Simulation summary

| formula | space group | case | functional | cell volume per atom [Å3/atom] | experimental value |
|---|---|---|---|---|---|
| Ni | - | - | ADP (force field) | 10.9 | volume 10.94 Å³/atom (293 K, diffraction) |
| La4AsTe7 | P-4m2 | - | DFT-HSE06 | 30.8 | - |
| wurtzite ZnTe | P63mc | -2% uniaxial strain along [11-20] | DFT-HSE06 | 28.7 | unstrained ZnTe (P63mc): volume 27.59 Å³/atom (diffraction) |
| NiRuAl3 | No. 63 | - | DFT-PBEsol | 13.1 | - |
| ordered GeSe0.25Te0.75 | No. 8 | ε_biax = -2.4% in the (001) plane | DFT-PBEsol | 24.7 | - |
| ZrV3O6 | No. 148 | - | MACE-MPA-0 (machine-learned potential) | 13.8 | - |
| NaMnO2 | No. 13 | - | SevenNet-0 (machine-learned potential) | 11.4 | NaMnO2 (C2/m): volume 10.70 Å³/atom (diffraction) |
| InGa2AlP2N2 | P2 | +1% uniaxial strain along [010] | DFT-r2SCAN | 16.4 | - |
| MgGeP2 | No. 115 | - | PET-OMat-S (machine-learned potential) | 22.5 | - |
| C8H12Cl4N4O2V2 | No. 2 | under 2 GPa pressure | rVV10 | 11.5 | C8H12Cl4N4O2V2 (P-1) at ambient pressure: volume 13.76 Å³/atom (120 K, diffraction) |
| ZrPtSe4 | No. 10 | - | vdW-DF-C09 | 22.6 | - |
| SbAlCl6 | No. 12 | ε_biax = +0.5% in the (010) plane | r2SCAN+D3(BJ) | 29.4 | - |
| C6F2N4S2 | No. 14 | under 6 GPa pressure | HSE06+D3 | 11.4 | - |
| LaCoSi2 | Cmcm | - | PET-OMat-S (machine-learned potential) | 18.0 | - |
| PoCl2 | No. 123 | initially P4/mmm | DFT-r2SCAN | 28.2 | PoCl2 (Pmmm): volume 23.77 Å³/atom (diffraction) |
| Ca2CuO3 | No. 71 | under 5 GPa pressure | DFT-PBEsol | 11.7 | Ca2CuO3 (Immm) at ambient pressure: volume 12.56 Å³/atom (diffraction) |